First-principles data

r2SCAN gives Ni₂MoWGe₄Si₄ in #21 a volume of 14.0 Å³ per atom.

GAM predicts that In2GaAlP4 in P3m1 has a volume of 23.4 Å³ per atom.

TPSSh predicts that Na2SrSnBr6 in R3 has a volume of 34.3 Å³ per atom.

AM05 gives MoWO₆ (molybdenum tungsten oxide) in #85 a volume of 13.4 Å³ per atom.

r2SCAN predicts that In₅P₂AsN₂ in #160 has a volume of 21.9 Å³ per atom.

r2SCAN gives rock-salt titanium mononitride (-2.4% biaxial strain in the (111) plane) a volume of 9.2 Å³ per atom. Measurements on unstrained TiN (Fm-3m) find a volume of 9.49 Å³/atom (diffraction).

r2SCAN predicts that MgCdO₂ (magnesium cadmium oxide) in #122 has a volume of 13.8 Å³ per atom.

PET-OMat-S (machine-learned potential) predicts that InGaAlN₃ (indium gallium aluminum nitride) in #156 has a volume of 12.8 Å³ per atom.

PBEsol gives RbPbIrH6 in P3m1 a volume of 13.9 Å³ per atom.

r2SCAN gives AgGeTaO₅ in #15 a volume of 13.1 Å³ per atom.

PBEsol predicts that rubidium hexafluorotantalate (RbTaF₆) in #225 (+2% uniaxial strain along [111]) has a volume of 26.2 Å³ per atom.

r2SCAN gives MgHgS2 in Pmc21 a volume of 24.3 Å³ per atom.

r2SCAN predicts that Zr₂N₂Se in #194 (-0.5% biaxial strain in the (0001) plane) has a volume of 15.2 Å³ per atom.

LDA gives VBiO5 in C2/c a volume of 15.2 Å³ per atom.

HSEsol gives intermetallic Zr₂V₃Ir in #166 a volume of 16.0 Å³ per atom.

PBEsol gives intermetallic Rh₃Pt₃Au₂Zn₄ in #139 (-0.8% uniaxial strain along [001]) a volume of 14.2 Å³ per atom.